| Formula | Symmetry | Case | Functional | Remark | Result | expt. |
|---|---|---|---|---|---|---|
| L10 PtFe | P4/mmm | +1.5% biaxial strain in the (001) plane | LDA (VWN) | - | electronic density of states near the Fermi level (within about 0.2 eV) 0.710 states/eV per atom; Fermi velocity averaged over the Fermi surface 4.726 10⁵ m/s; spin polarisation of the electronic states near the Fermi level -35.72 %; largest local magnetic moment (spin contribution) 2.864 μ_B | PtFe (P4/mmm): ordered moment 2.8 μB (for Fe, by neutron diffraction, on a bulk sample) |
| PtPdSeTe | Pmm2 | - | PBEsol | - | Fermi velocity averaged over the Fermi surface 3.949 10⁵ m/s | - |
| Zn3HgSe2Te2 | P3m1 | -3% biaxial strain in the (0001) plane | PBE | - | strain energy 15.27 meV/atom; mean biaxial stress (tension positive) -2.783 GPa | - |
| SiGe3O8 | C2 | - | PBEsol | - | calculated band gap 3.7 eV | - |
| rock-salt MgTe | - | - | LDA | - | shear modulus (VRH average) 34.31 GPa; Young's modulus E in the Hill approximation 83.91 GPa; ν (Hill average) 0.223; longitudinal sound velocity vl (polycrystalline) 4.404 km/s; polycrystalline transverse sound velocity 2.631 km/s; Debye temperature from elastic constants 294.7 K | - |
| WTe2 | - | sheet, +1% biaxial strain in its plane | WC | - | strain energy 2.754 meV/atom; average in-plane stress (tensile positive) 1.104 N/m | - |
| LaF3 | Pnma | -1% uniaxial strain along [100] | PBEsol | doubtful | hole effective mass mh* harmonically averaged over directions 7.274 m_e | - |
| rhombohedral GeSe | R3m | - | r2SCAN | doubtful: it relaxed to a cell whose proportions differ from the given one's by over 8% | volume 24 Å³/atom | GeSe (Pnma): volume 22.57 Å³/atom (diffraction) |
| hexagonal BN | - | - | GW (G0W0 from LDA) | - | calculated lowest direct band-gap energy E_dir 4.989 eV | BN (hexagonal (layered), P63/mmc): smallest direct gap 6.42 eV (film, 300 K, photocurrent excitation spectroscopy) |
| ordered Sc0.5In0.5N | Pmn21 | - | r2SCAN+D3(BJ) | without LO-TO splitting | highest optical phonon frequency at Γ 633 1/cm | - |
| Si2GeN4 | P21/m | +2.4% biaxial strain in the (100) plane | PBEsol | - | distance from silicon to the furthest atom in its first coordination sphere 1.782 Å; perpendicular strain ε⊥ along the (100) normal -1.843 % | - |
| Co3Mn3AsP2 | P-6 | - | PET-OMat-S (machine-learned potential) | - | volume 12 Å³/atom | - |
| lithium formate monohydrate (LiCH3O3) | - | at 2 GPa | HSE06@PBE | - | calculated lowest direct band-gap energy E_dir 7.258 eV | - |
| rutile VO2 | P42/mnm | - | r2SCAN | - | electronic density of states near the Fermi level (within about 0.2 eV) 0.434 states/eV per atom; spin polarisation of the electronic states near the Fermi level 100 %; largest local magnetic moment (spin contribution) 1.110 μ_B | - |
| AlGaIn2S6 | P-6m2 | at 2 GPa | rVV10 | - | calculated lowest direct band-gap energy E_dir 0.502 eV | - |
| SnCuO2 | I4mm | - | LDA | - | formation enthalpy -1.2 eV/atom | - |
| A15 Nb3Ge | Pm-3n | +2% biaxial strain in the (110) plane, other dimensions held | LDA | - | electronic density of states near the Fermi level (within about 0.2 eV) 1.272 states/eV per atom; strain energy 15.19 meV/atom; mean biaxial stress (tension positive) 7.783 GPa | - |
| In3B5N8 | P3m1 | - | PBE+D3(BJ) | - | volume 11 Å³/atom | - |
| wüstite (FeO) | - | started as I4/mmm | BLYP | doubtful: it includes the strain energy of another functional's geometry | ΔE relative to the B1 phase -0.01 meV/atom | - |
| NiRuGe2 | P21 | - | PBE | - | volume 14 Å³/atom | - |
| ordered GaTe0.25Se0.75 | P3m1 | -0.75% uniaxial strain along [1-100] | PBE+D3(BJ) | - | cell parameter a 3.840 Å; lattice constant c 16.07 Å; ρ 5.182 g cm⁻³; mean nearest-neighbour distance 2.489 Å; smallest first-neighbour distance of selenium 2.498 Å; distance from selenium to the furthest atom in its first coordination sphere 2.506 Å | - |
| wolframite-type TaGaO4 | - | - | LAK | - | calculated lowest direct band-gap energy E_dir 4.464 eV | - |
| AlGaIn2N4 | Cm | - | revPBE | - | hole effective mass mh* harmonically averaged over directions 0.272 m_e | - |
| BaSr2Hf3O9 | P-3m1 | - | SevenNet-l3i5 (machine-learned potential) | without LO-TO splitting | highest optical phonon frequency at Γ 807 1/cm | - |